Simulation summary

r2SCAN+D4 run on arsenious oxide (As2O3) [#4] finished: bulk modulus B0 = 19 GPa [experimental value: As2O3 (P21/c): bulk modulus = 15.4 GPa (fitted together with its high-pressure forms, by compression)]